DFT results

crystal  space group  system  theory  remark  result  experiment
LiCaSn  P-6m2  -  r2SCAN meta-GGA  -  SC transition temperature (mu star = 0.10) 0.00 K; SC transition temperature (mu star = 0.16) 0.00 K  -
BiGaCr2S6  P21/m  -  r2SCAN meta-GGA  -  square root of the a-axis mean-square displacement of Bi at 298 K 0.105 Å; rms displacement of Bi along the b axis at 298 K 0.094 Å; r.m.s. amplitude of thermal vibration of Bi along the c-axis at T = 298 K 0.138 Å; square root of the a-axis mean-square displacement of Ga at 298 K 0.113 Å; rms displacement of Ga along the b axis at 298 K 0.085 Å; r.m.s. amplitude of thermal vibration of Ga along the c-axis at T = 298 K 0.087 Å  -
ordered Sc2Te2.5Se0.5  C2/m  -  r2SCAN+rVV10  -  N(EF) with SOC 0.17 per eV per atom  -
Cs2Rb2ZnAs2  R-3m  -  r2SCAN+rVV10  -  r.m.s. amplitude of thermal vibration of Cs along the c-axis at T = 298 K 0.170 Å; square root of the mean-square displacement (MSD) of Cs along an axis normal to c at 298 K 0.191 Å; r.m.s. amplitude of thermal vibration of Rb along the c-axis at T = 298 K 0.256 Å; square root of the mean-square displacement (MSD) of Rb along an axis normal to c at 298 K 0.173 Å; r.m.s. amplitude of thermal vibration of Zn along the c-axis at T = 298 K 0.158 Å; square root of the mean-square displacement (MSD) of Zn along an axis normal to c at 298 K 0.155 Å  -
Na5Pr4Ge4O16F  I-4  -  r2SCAN meta-GGA  -  specific heat at constant volume at 298 K 0.481 J/(g K)  -
Zn2MnTa2O8  C2/c  evaluated at temperature T = 300 K  r2SCAN+U  -  heat-carrier mean free path (median) 41 nm; thermal-conductivity-weighted median phonon group velocity 2.4 km/s; median lifetime of the phonons responsible for heat conduction 16 ps  -
Li8SiO6  P63cm  -  r2SCAN meta-GGA  -  NN Si–O separation 1.63 Å; NN Li–O separation 1.91 Å  -
LiBC  P63/mmc  evaluated at temperature T = 600 K  r2SCAN meta-GGA  -  lattice thermal conductivity along the a axis 71 W/(m K); lattice thermal conductivity along the b axis 71 W/(m K); LTC along the c-axis 11 W/(m K)  -
1T-PtS2  -  evaluated at temperature T = 300 K  r2SCAN+rVV10  -  frequency ω at which the normalized cumulative κL reaches 50% 90 cm⁻¹; frequency ω at which the normalized cumulative κL reaches 90% 143 cm⁻¹  -
Mn2Si(P2O7)2  C2/c  evaluated at temperature T = 600 K  r2SCAN+U  -  phonon frequency below which 50% of the heat is carried for a grain size of 100 nm 77 cm⁻¹; phonon frequency below which 90% of the heat is carried for a grain size of 100 nm 615 cm⁻¹  -
FeAl6  Cmcm  -  r2SCAN meta-GGA  -  mean phonon frequency ⟨ω⟩ for Fe atoms 233 cm⁻¹; mean phonon frequency ⟨ω⟩ for Al atoms 262 cm⁻¹  -
SnP2Se3S3  R3  evaluated at temperature T = 600 K  r2SCAN+rVV10  -  lattice thermal conductivity along the a axis 2.1 W/(m K); lattice thermal conductivity along the b axis 2.1 W/(m K); LTC along the c-axis 0.61 W/(m K)  -
ScP3O9  Cc  -  r2SCAN meta-GGA  -  wavenumber of the most intense Raman band 1224 cm⁻¹; percentage share of the strongest Raman line in the spectrum's area 12; differential Raman cross section per unit volume of the strongest line 28 ×10⁻⁹ per cm per sr; spectrally integrated Raman efficiency (all bands) 230 ×10⁻⁹ per cm per sr; average electronic dielectric constant 2.62  -
SbO2F  Cc  -  r2SCAN meta-GGA  -  second-order elastic constant C11 152 GPa; second-order elastic constant C12 -10.4 GPa; second-order elastic constant C13 68.0 GPa; second-order elastic constant C22 135 GPa; second-order elastic constant C23 63.2 GPa; second-order elastic constant C33 199 GPa  -
Cu2Al2Te3Se  C2  -  r2SCAN+rVV10  -  maximum phonon wavenumber 354 cm⁻¹; highest zone-center longitudinal optical phonon frequency 352 cm⁻¹; ⟨ωph⟩ 167 cm⁻¹; first-moment Debye temperature 320 K; maximum phonon gap 101 cm⁻¹; ZPVE 31.0 meV atom⁻¹  -
Sr2Bi2O5  Ima2  -  r2SCAN meta-GGA  -  index of refraction for a-polarized light 2.235; refractive index for light polarized along the b axis 2.201; n (E ∥ c) 2.172  -
BaNbO2N  P4mm  n-type carriers  r2SCAN + spin-orbit coupling  -  S (300 K, doping 1e+18 cm⁻³) -508 μV/K; S (300 K, doping 1e+19 cm⁻³) -313 μV/K; S (300 K, doping 1e+20 cm⁻³) -140 μV/K; S (300 K, doping 1e+21 cm⁻³) -26 μV/K  -
Ta5AuS  F-43m  -  r2SCAN meta-GGA  -  average on-site harmonic force constant for tantalum 218 N/m; average on-site harmonic force constant for gold 175 N/m; average on-site harmonic force constant for sulfur 175 N/m  -
Sr3Ga3TaSi2O14  P321  -  r2SCAN meta-GGA  -  r.m.s. amplitude of thermal vibration of Si along the c-axis at T = 298 K 0.071 Å; square root of the mean-square displacement (MSD) of Si along an axis normal to c at 298 K 0.073 Å; r.m.s. amplitude of thermal vibration of O along the c-axis at T = 298 K 0.089 Å; square root of the mean-square displacement (MSD) of O along an axis normal to c at 298 K 0.099 Å  -
Ba2NCl  R-3m  holes  r2SCAN + spin-orbit coupling  The undoped crystal's own electrons and holes change the coefficient by 10 μV/K or more up to 10¹⁸ per cm³ at 900 K, and the second set's often at heavier doping and lower temperature too. Those values hang on the gap, and on giving electrons and holes the same relaxation time. r2SCAN usually makes a gap too narrow. HSE06 gives these bands a gap of 1.88 eV  max. power factor/τ (T = 300 K) 19 ×10¹⁰ W/(m K² s); max. power factor/τ (T = 600 K) 30 ×10¹⁰ W/(m K² s); max. power factor/τ (T = 900 K) 35 ×10¹⁰ W/(m K² s)  -
CaAl2Sb2O7  R32  evaluated at temperature T = 300 K  r2SCAN meta-GGA  -  lattice thermal conductivity along the a axis 5.6 W/(m K); lattice thermal conductivity along the b axis 5.6 W/(m K); LTC along the c-axis 4.0 W/(m K)  -
Na2CdSnS4  I-4  hole-type charge carriers  HSE06 + spin-orbit coupling  -  max. power factor/τ (T = 300 K) 6.8 ×10¹⁰ W/(m K² s); max. power factor/τ (T = 600 K) 14 ×10¹⁰ W/(m K² s); max. power factor/τ (T = 900 K) 19 ×10¹⁰ W/(m K² s)  -
Ag2Mn(BO3)2  R-3  at 300 K  r2SCAN+U  -  phonon frequency below which 50% of the heat is carried for a grain size of 100 nm 86 cm⁻¹; phonon frequency below which 90% of the heat is carried for a grain size of 100 nm 366 cm⁻¹  -
In2Ti2O7  C2/m  evaluated at temperature T = 600 K  r2SCAN meta-GGA  -  lattice thermal conductivity 3.2 W/(m K); isotope-pure lattice thermal conductivity (LTC) 3.2 W/(m K); polycrystalline lattice thermal conductivity (100 nm grain size) 2.5 W/(m K); phonon thermal diffusivity Dph 1.1 mm²/s; constant-volume heat capacity 2.79 MJ/(m³ K); anharmonic phonon linewidth as a percentage of phonon frequency (weighted by heat capacity) 7.2  -
Y3Rh9Sn3Si2  P-62m  n-type carriers  HSE06 + spin-orbit coupling  -  S (600 K, doping 1e+18 cm⁻³) -10 μV/K; S (600 K, doping 1e+19 cm⁻³) -10 μV/K; S (600 K, doping 1e+20 cm⁻³) -11 μV/K; S (600 K, doping 1e+21 cm⁻³) -18 μV/K  -
BaCuF5  Immm  at 300 K  r2SCAN meta-GGA  -  phonon frequency below which 50% of the heat is carried for a grain size of 100 nm 66 cm⁻¹; phonon frequency below which 90% of the heat is carried for a grain size of 100 nm 259 cm⁻¹  -
RbCd(CO3)F  P-6m2  n-type carriers  r2SCAN + spin-orbit coupling  -  S (600 K, doping 1e+18 cm⁻³) -476 μV/K; S (600 K, doping 1e+19 cm⁻³) -281 μV/K; S (600 K, doping 1e+20 cm⁻³) -111 μV/K  -
ErCrO4  I4122  -  r2SCAN+U and HSE06  -  maximum longitudinal piezoelectric coefficient e33* 0.00 C/m2; maximum d33 over all directions 0.0 pC/N; max. shear d coefficient 2.5 pC/N; hydrostatic charge coefficient dh (absolute value) 0.0 pC/N; largest longitudinal open-circuit electric field per unit uniaxial stress 0.0 mV m/N; highest electromechanical coupling constant K² (thickness mode) 0.0 %  -
barite-type BaBeF4  -  -  r2SCAN meta-GGA  -  cell volume per atom 13.7 Å3/atom  volume 13.86 Å³/atom (diffraction)
MgHg2S3  Imm2  evaluated at temperature T = 300 K  r2SCAN+rVV10  -  frequency ω at which the normalized cumulative κL reaches 50% 73 cm⁻¹; frequency ω at which the normalized cumulative κL reaches 90% 153 cm⁻¹  -
Lu2Si2O7  P43212  -  r2SCAN meta-GGA  -  electron–LO-phonon coupling constant αe 2.01; electron polaron binding energy Ep 143 meV; electron polaron effective mass 0.71 m₀; effective LO phonon energy ħω_LO 69 meV  -
ZrNi4P2  P42/mnm  -  r2SCAN meta-GGA  -  E_f -0.85 eV/atom  -